Computed values

Within r2SCAN, Li3Cl2At in #44 ((001) biaxial strain, ε = +2.4%) is found to have an average volume per atom of 24.9 Å^3/atom.
In the lab, unstrained VSi2 (P6422) shows a volume of 12.82 Å³/atom (diffraction). Within HSE06, hexagonal VSi2 ((11-20) biaxial strain, ε = +1%) is found to have an average volume per atom of 12.6 Å^3/atom.
Within PET-OMAD-S (machine-learned potential), CuPt6Mg in #225 is found to have a min. optical phonon freq. at Γ (imag. as negative) of 72.91 cm⁻¹.
Within HSE06, Zn2MgS3 in #119 is found to have a calculated VBM–CBM gap of 3.68 eV.